Simulation summary

r²SCAN gives Ta3Nb3Pt2 [R32] a volume per atom of 17.3 A^3/atom.

r²SCAN predicts that Zr$_{6}$CuGa$_{2}$ intermetallic [P$\bar{6}$2m] has a volume per atom of 20.2 A^3/atom.

SevenNet-l3i5 (machine-learned potential) predicts that La$_{2}$Cu$_{2}$O$_{5}$ (lanthanum copper oxide) [Pbam] has a volume per atom of 12.6 A^3/atom. Measurements on La2Cu2O5 (Pbam) find a volume of 12.52 Å³/atom (296 K, diffraction).

r²SCAN gives molybdenum mononitride [Cmcm] a volume per atom of 10.0 A^3/atom. When MoN (P63mc) is measured, the volume is 10.01 Å³/atom (diffraction).

r²SCAN+rVV10 predicts that 2H-cadmium iodide has a volume per atom of 36.0 A^3/atom. In the lab, CdI2 (P3m1) shows a volume of 35.47 Å³/atom (diffraction).

PET-OMat-S (machine-learned potential) predicts that MnCu4In [P63mc] has a volume per atom of 14.1 A^3/atom.

PET-OMat-S (machine-learned potential) predicts that In$_{4}$Ga$_{4}$Al$_{4}$P$_{11}$N [Fmm2] has a volume per atom of 21.5 A^3/atom.

GGA-PBEsol predicts that inverse Heusler Mn$_{2}$CoGe (remark: doubtful) has a volume per atom of 11.3 A^3/atom.

r²SCAN predicts that SrPb$_{2}$Te$_{2}$Se [Immm] has a volume per atom of 34.0 A^3/atom.

GGA-PBEsol gives ordered Hg$_{0.6}$Zn$_{0.4}$Te [Imm2] a volume per atom of 31.7 A^3/atom.

PET-OMat-S (machine-learned potential) gives silver molybdate [Fd$\bar{3}$m] a volume per atom of 14.9 A^3/atom. When it is measured, the volume is 14.45 Å³/atom (298 K, diffraction).

GGA-PBEsol gives ordered BaIn$_{2.5}$Al$_{1.5}$ [P$\bar{4}$m2] a volume per atom of 26.5 A^3/atom.

GGA-PBEsol gives BaCu$_{2}$Si (barium copper silicide) [C2/m] a volume per atom of 20.6 A^3/atom.

r²SCAN predicts that SrTeF$_{6}$ [C2/m] has a volume per atom of 22.6 A^3/atom.

r²SCAN gives Ba$_{2}$MgGa$_{2}$As$_{4}$ (barium magnesium gallium arsenide) [C2/m] a volume per atom of 25.8 A^3/atom.

PET-OMat-S (machine-learned potential) predicts that CaFeO2 [P4/mmm] has a volume per atom of 12.5 A^3/atom. In the lab, it shows a volume of 12.69 Å³/atom (diffraction).